Task: estimate the PET-OMat-S (machine-learned potential) result for Sn2 Te3 [R-3m].
Answer: mean atomic volume 33.2 Å³ per atom

Q: What does MACE-MPA-0 (machine-learned potential) give for Ge1 Nb1 Ta1 [I4/mmm]?
A: The mean atomic volume is 17.4 Å³ per atom.

Task: estimate the r²SCAN result for Bi1 C1 F1 N2 [Cmcm].
Answer: mean atomic volume 12.8 Å³ per atom

Task: estimate the PET-OMat-S+D3(BJ) (machine-learned potential) result for N [P63/mmc].
Answer: mean atomic volume 21.8 Å³ per atom

Q: What does HSE06 give for Co1 Cu4 Zr1 [F-43m] (remark: doubtful)?
A: The mean atomic volume is 13.7 Å³ per atom.

Task: estimate the rev-vdW-DF2 result for Pt1 Se2 Te2 V1 [P3m1].
Answer: mean atomic volume 23.4 Å³ per atom

Task: estimate the rVV10 result for C1 O2 [Cmce] (at a pressure of 4 GPa).
Answer: mean atomic volume 11.4 Å³ per atom
In experiments on C1 O2 (Pa-3) at ambient pressure, the volume is 14.82 Å³/atom (150 K, diffraction).

Q: What does PBEsol give for Bi1 Fe1 O1 [R-3m] (remark: doubtful: it relaxed to a cell whose proportions differ from the given one's by over 8%)?
A: The mean atomic volume is 16.7 Å³ per atom.

Q: What does HSE06+D3 give for C16H4Cl4N4 [P-1] (at 6 GPa)?
A: The mean atomic volume is 10.3 Å³ per atom.
In experiments on C16H4Cl4N4 (P-1) at ambient pressure, the volume is 12.89 Å³/atom (296 K, diffraction).

Q: What does PBEsol give for Au3 Ga3 S3 Se1 Te2 [Cm]?
A: The mean atomic volume is 24.0 Å³ per atom.

Q: What does r²SCAN give for L12 TiPd3 [Pm-3m] (-3.6% axial strain in the [111] direction)?
A: The mean atomic volume is 14.6 Å³ per atom.
In the lab, unstrained TiPd3 (Pm-3m) shows a volume of 13.94 Å³/atom (diffraction).

Task: estimate the HSE06+D3 result for As2 S2 Se1 [R-3m] ((0001)-plane biaxial strain: +1.5%).
Answer: mean atomic volume 21.5 Å³ per atom

Q: What does rVV10 give for C5H12N2S [P21/c] (at a pressure of 1 GPa)?
A: The mean atomic volume is 8.2 Å³ per atom.
Experiment gives C5H12N2S (P21/c) at ambient pressure a volume of 9.82 Å³/atom (293 K, diffraction).

Task: estimate the LDA result for O1 Se1 Zn2 [P4/nmm].
Answer: mean atomic volume 14.1 Å³ per atom

Task: estimate the CHGNet 0.3.0 (machine-learned potential) result for Li2HgGeS2Se2 [Fmm2] (+1% biaxial strain in the (001) plane).
Answer: mean atomic volume 24.3 Å³ per atom

Task: estimate the r²SCAN result for As1 Ta1 [I41md] (-2% axial strain in the [100] direction).
Answer: mean atomic volume 17.2 Å³ per atom